Calculated properties

Crystal & Symmetry & Case & Method & Result & experiment \\
\hline
Y3Sc2GaN6 (yttrium scandium gallium nitride) & Cm, No. 8 & carbon on the nitrogen site (next to 2 Ga, 3 Sc and 1 Y), 1 in 18 & r²SCAN & a-axis length 14.62 angstrom; unit cell dimension b 3.342 angstrom; lattice parameter c 6.746 angstrom; average of the 6 shortest interatomic distances from the doping site 2.312 angstrom; change in cell volume per atom 0.920 % & - \\
Ca-La-In compound Ca2LaIn9 & P4/mmm, No. 123 & scandium on the calcium site, 1 in 4 & r²SCAN & a-axis length 4.689 angstrom; lattice parameter c 13.95 angstrom; average of the 12 shortest interatomic distances from the doping site 3.240 angstrom; change in cell volume per atom -2.062 % & - \\
Sr2CuO3 & Immm & Ir substituting for Sr, 1 in 10 & r²SCAN & a-axis length 3.468 angstrom; unit cell dimension b 3.911 angstrom; lattice parameter c 12.70 angstrom; change in cell volume per atom -0.895 % & - \\
Mn2B & I4/mcm & O substituting for B, 25% O & r²SCAN & a-axis length 5.079 angstrom; lattice parameter c 4.129 angstrom; average of the 10 shortest interatomic distances from the doping site 2.300 angstrom; change in cell volume per atom 3.808 % & - \\
Mg2GeO4 (magnesium orthogermanate) & I41/amd, No. 141 & nickel on the magnesium site, 1 in 8 & r²SCAN & a-axis length 5.826 angstrom; lattice parameter c 8.236 angstrom; average of the 6 shortest interatomic distances from the doping site 2.064 angstrom; change in cell volume per atom -0.145 % & - \\
Y-Ru-In compound Y2RuIn3 & P63/mmc, No. 194 & - & r²SCAN & a-axis length 5.822 angstrom; lattice parameter c 9.178 angstrom & - \\
BiSb5Se6Te3 & P1 & - & r²SCAN+D3(BJ) & a-axis length 4.128 angstrom; unit cell dimension b 10.16 angstrom; lattice parameter c 10.94 angstrom & - \\
KCd4P3 (potassium cadmium phosphide) & R-3m, No. 166 & gallium on the cadmium site (3-fold site), 1 in 16 & r²SCAN & a-axis length 4.373 angstrom; lattice parameter c 35.31 angstrom; average of the 3 shortest interatomic distances from the doping site 2.488 angstrom; change in cell volume per atom -0.696 % & - \\
HfZrPtSe6 (hafnium zirconium platinum selenide) & Cm, No. 8 & chromium on the platinum site, 16.7% Cr & r²SCAN+rVV10 & a-axis length 14.13 angstrom; unit cell dimension b 3.736 angstrom; lattice parameter c 8.609 angstrom; average of the 6 shortest interatomic distances from the doping site 2.559 angstrom; change in cell volume per atom -0.147 % & - \\
TiNb2Si6 (titanium niobium silicide) & C222, No. 21 & aluminum on the silicon site (next to 4 Nb, 9 Si and 1 Ti), 1 in 24 & r²SCAN & a-axis length 4.766 angstrom; unit cell dimension b 8.292 angstrom; lattice parameter c 6.588 angstrom; average of the 14 shortest interatomic distances from the doping site 2.853 angstrom; change in cell volume per atom 0.597 % & - \\
Mn3P (manganese phosphide) & I-4, No. 82 & - & PBEsol & a-axis length 8.779 angstrom; lattice parameter c 4.367 angstrom; density 7.728 g cm⁻³; ⟨dNN⟩ 2.234 angstrom; shortest interatomic distance 2.216 angstrom & a = 9.181, c = 4.568 Å (Guinier X-ray powder diffraction), density 6.7 g/cm³ \\
Rb2Ag2SeTe & P-6m2, No. 187 & platinum on the silver site (next to 3 Te), 1 in 8 & r²SCAN & a-axis length 4.646 angstrom; lattice parameter c 10.22 angstrom; average of the 3 shortest interatomic distances from the doping site 2.604 angstrom; change in cell volume per atom -0.929 % & - \\
Heusler FeCo2Ge & - & chromium on the iron site, 1 in 8 & r²SCAN & a-axis length 5.700 angstrom; average of the 8 shortest interatomic distances from the doping site 2.512 angstrom; change in cell volume per atom -0.211 % & - \\
Nb-Ru-Ni-Al compound Nb2Ru3Ni3Al4 & P1, No. 1 & - & r²SCAN & a-axis length 3.036 angstrom; unit cell dimension b 6.707 angstrom; lattice parameter c 8.464 angstrom & - \\
Ti4Ga2AlGe5 & C2 & Nb substituting for Ti (12-fold site), 1 in 16 & r²SCAN & a-axis length 5.232 angstrom; unit cell dimension b 5.232 angstrom; lattice parameter c 14.22 angstrom; average of the 12 shortest interatomic distances from the doping site 2.922 angstrom; change in cell volume per atom 0.142 % & - \\
RuAgF6 (ruthenium silver fluoride) & P-31c, No. 163 & - & PBEsol & a-axis length 5.264 angstrom; lattice parameter c 10.02 angstrom & - \\